Simulation summary

r²SCAN run on AgCuS(010) surface [Cmcm], film 13.4 angstroms in thickness finished: valence band maximum below the vacuum level = 4.92 eV
HSE06@PBE run on zinc-blende GaP [F-43m], (110) surface, 7.7 Å film finished: valence band maximum below the vacuum level = 5.80 eV; vs expt.: ionisation energy = 6.01 eV ((110) face)
GGA-PBE run on SnGeO4(010) surface [P21/c], film 7.4 angstroms in thickness finished: valence band maximum below the vacuum level = 7.30 eV
HSE run on ZrSe2(100) surface [P21/c], film 12.8 angstroms in thickness finished: valence band maximum below the vacuum level = 5.96 eV; vs expt.: ZrSe2 (P-3m1): ionisation energy = 6.12 eV (single crystal, (001) face, photoemission)
r2SCAN+D3(BJ)-ATM run on tetragonal GeO2(110) surface, film 15.7 angstroms in thickness finished: valence band maximum below the vacuum level = 8.15 eV
WC run on B3PAsSb(11-20) surface [P3m1], film 3.4 angstroms in thickness finished: valence band maximum below the vacuum level = 5.25 eV
GGA-PBEsol run on In2AlSb2As(100) surface [Imm2], film 6.6 angstroms in thickness finished: valence band maximum below the vacuum level = 4.75 eV
GGA-PBEsol run on CdTe(110) surface, film 9.1 angstroms in thickness finished: valence band maximum below the vacuum level = 5.25 eV; vs expt.: ionisation energy = 5.78 eV ((110) face, photothreshold)
HSE06@PBE run on β-Si3N4(0001) surface [P63/m], film 4.4 angstroms in thickness finished: valence band maximum below the vacuum level = 6.75 eV
BLYP run on ZrO2, (100) film, about 9 Å thick, with Ti for the outermost Zr finished: valence band maximum below the vacuum level = 5.88 eV
PW91 run on InGaPAs(11-20) surface [R3m], film 6.1 angstroms in thickness finished: valence band maximum below the vacuum level = 5.03 eV
DFT-LDA run on HgZnS2(11-20) surface [P3m1], film 3.9 angstroms in thickness finished: valence band maximum below the vacuum level = 6.12 eV
GGA-PBE run on ZrTiO4(001) surface [P21], film 10.3 angstroms in thickness finished: valence band maximum below the vacuum level = 4.29 eV
DFT-LDA run on Ge2SSe [Pmc21], sheet, 3 layers (remark: doubtful) finished: valence band maximum below the vacuum level = 4.69 eV; vs expt.: Ge2SSe (alloy, Pnma): ionisation energy = 5.6 eV (XPS)
HSEsol run on HfTiO4 [I41md], (110) surface, 4.7 Å film finished: valence band maximum below the vacuum level = 9.00 eV
HSEsol run on InSb(110) surface, film 11.7 angstroms in thickness finished: valence band maximum below the vacuum level = 4.98 eV; vs expt.: ionisation energy = 4.77 eV (single crystal, (110) face, photoelectric threshold)
GGA-PBEsol run on Cs2O6BrCl(010) surface [Cm], film 12.8 angstroms in thickness finished: valence band maximum below the vacuum level = 6.50 eV
HSE run on Si2AsP, 2D sheet (remark: doubtful) finished: valence band maximum below the vacuum level = 6.08 eV
rev-vdW-DF2 run on CrSBr [Pmmn], 2D sheet, 2 layers thick finished: valence band maximum below the vacuum level = 5.89 eV
DFT-LDA run on PbF4 [I4/mmm], sheet, 3 layers finished: valence band maximum below the vacuum level = 10.77 eV
GGA-PBE run on SiGe3(11-20) surface [P3m1], film thickness: 6.0 Å, termination: H finished: valence band maximum below the vacuum level = 5.04 eV
GGA-PBE run on alpha-HfNCl, 2D sheet, 1L finished: valence band maximum below the vacuum level = 6.16 eV
GGA-PBE run on GaAl3O6(11-20) surface [R-3], film 7.3 angstroms in thickness finished: valence band maximum below the vacuum level = 7.25 eV
DFT-LDA run on MgZnSe2(10-10) surface [P63mc], film 7.2 angstroms in thickness finished: valence band maximum below the vacuum level = 6.10 eV